DFT results

Task: estimate the a calculation of effective masses (r²SCAN on HSE06's structure, without spin-orbit coupling) result for double perovskite Sr2MgWO6 (space group I4/m, No. 87).
Answer: average hole effective mass 2.21 m0, m*_DOS,e 3.06 m0, minimum directional electron effective mass 0.91 m0, heaviest principal electron mass 1.69 m0, energy separation to the next conduction band at the CBM 1.06 eV and hole DOS mass 8.34 m0

Q: What does r²SCAN+rVV10, averaged at 300 K give for Ca3GeSe4 (space group Pmn2_1, No. 31)?
A: The average hole effective mass is 0.51 m0.

Q: What does a calculation of effective masses (r²SCAN on HSE06's structure, without spin-orbit coupling) give for YTiSbO6 (space group P312, No. 149)?
A: The average hole effective mass is 4.84 m0, the m*_DOS,e is 1.34 m0, the minimum directional electron effective mass is 0.91 m0, the heaviest principal electron mass is 3.74 m0, the energy separation to the next conduction band at the CBM is 0.74 eV and the hole DOS mass is 15.16 m0.

Task: estimate the r²SCAN, averaged at 300 K result for Lu2O2IBr (space group Pmm2, No. 25).
Answer: average hole effective mass 0.95 m0

Q: What does r²SCAN+rVV10, averaged at 300 K give for ZrSn2SeS5 (space group P3m1, No. 156)?
A: The average hole effective mass is 0.43 m0.

Q: What does r²SCAN+rVV10, averaged at 300 K give for the manganese chloride Mn3Cl8 (space group P2, No. 3)?
A: The average hole effective mass is 2.44 m0.

Q: What does a calculation of effective masses (r²SCAN on HSE06's structure, without spin-orbit coupling) give for the calcium zinc arsenide CaZn2As2 (space group P-3m1, No. 164)?
A: The average hole effective mass is 0.35 m0, the m*_DOS,e is 0.38 m0, the minimum directional electron effective mass is 0.13 m0, the heaviest principal electron mass is 3.65 m0, the energy separation to the next conduction band at the CBM is 0.67 eV and the hole DOS mass is 0.65 m0.

Q: What does r²SCAN, averaged at 300 K give for the mercury aluminum sulfide HgAl2S4 (space group Fd-3m, No. 227)?
A: The average hole effective mass is 0.70 m0.

Q: What does a calculation of effective masses (r²SCAN on HSE06's structure, without spin-orbit coupling) give for the zinc beryllium oxide Zn2BeO3 (space group Cmc2_1, No. 36)?
A: The average hole effective mass is 1.78 m0, the m*_DOS,e is 0.33 m0, the minimum directional electron effective mass is 0.33 m0, the heaviest principal electron mass is 0.35 m0, the energy separation to the next conduction band at the CBM is 4.13 eV and the hole DOS mass is 2.27 m0.

Q: What does r²SCAN, averaged at 300 K give for Ca2InS2Br3 (space group C2/m, No. 12)?
A: The average hole effective mass is 1.68 m0.

Task: estimate the r²SCAN+rVV10, averaged at 300 K result for the iron indium gallium telluride FeIn2GaTe4 (space group C2, No. 5).
Answer: average hole effective mass 0.54 m0

Task: estimate the r²SCAN+rVV10, averaged at 300 K result for Sc2Cr2Se3S3 (space group R3).
Answer: average hole effective mass 1.28 m0

Q: What does r²SCAN+D4, averaged at 300 K give for the bismuth chloride BiCl3 (space group Pnma, No. 62)?
A: The average hole effective mass is 2.40 m0.

Q: What does r²SCAN+rVV10, averaged at 300 K give for the rubidium sodium thallium iodide Rb2NaTlI6 (space group Fm-3m, No. 225)?
A: The average hole effective mass is 1.33 m0.

Q: What does r²SCAN, averaged at 300 K give for the tin oxide SnO (space group Pca2_1, No. 29)?
A: The average hole effective mass is 1.17 m0.

Q: What does r²SCAN+rVV10, averaged at 300 K give for the lutetium yttrium sulfide LuYS3 (space group Imm2, No. 44)?
A: The average hole effective mass is 0.58 m0.

Q: What does r²SCAN+rVV10, averaged at 300 K give for ZrGeTe3Se (space group Pmn2_1, No. 31)?
A: The average hole effective mass is 0.93 m0.

Q: What does r²SCAN+rVV10, averaged at 300 K give for Si7AsH7 (space group P1, No. 1)?
A: The average hole effective mass is 0.41 m0.

Task: estimate the a calculation of effective masses (r²SCAN on HSE06's structure, without spin-orbit coupling) result for Cd3SiO5 (space group R3m, No. 160).
Answer: average hole effective mass 6.94 m0, m*_DOS,e 0.38 m0, minimum directional electron effective mass 0.37 m0, heaviest principal electron mass 0.43 m0, energy separation to the next conduction band at the CBM 4.27 eV and hole DOS mass 15.45 m0

Q: What does r²SCAN, averaged at 300 K give for the calcium indium phosphide CaIn2P2 (space group R-3m, No. 166)?
A: The average hole effective mass is 0.217 m0.

Task: estimate the a calculation of effective masses (r²SCAN on HSE06's structure, without spin-orbit coupling) result for Sr2GaNbO6 (space group I4/m).
Answer: average hole effective mass 1.87 m0, m*_DOS,e 5.73 m0, minimum directional electron effective mass 1.28 m0, heaviest principal electron mass 2.48 m0, energy separation to the next conduction band at the CBM 0.00 eV and hole DOS mass 6.58 m0

When WSe2 (monolayer, P63/mmc) is measured, the hole mass is 0.45 m_e (monolayer, temperature dependence of Shubnikov-de Haas oscillation amplitude).
Task: estimate the r²SCAN, averaged at 300 K result for 2H-WSe2 (space group P6_3/mmc, No. 194).
Answer: average hole effective mass 0.84 m0

Q: What does r²SCAN+D4, averaged at 300 K give for AsTeI (space group P3m1)?
A: The average hole effective mass is 0.62 m0.

Task: estimate the a calculation of effective masses (r²SCAN on HSE06's structure, without spin-orbit coupling) result for Li8HfO6 (space group R-3).
Answer: average hole effective mass 2.72 m0, m*_DOS,e 7.27 m0, minimum directional electron effective mass 1.65 m0, heaviest principal electron mass 4.95 m0, energy separation to the next conduction band at the CBM 0.32 eV and hole DOS mass 3.85 m0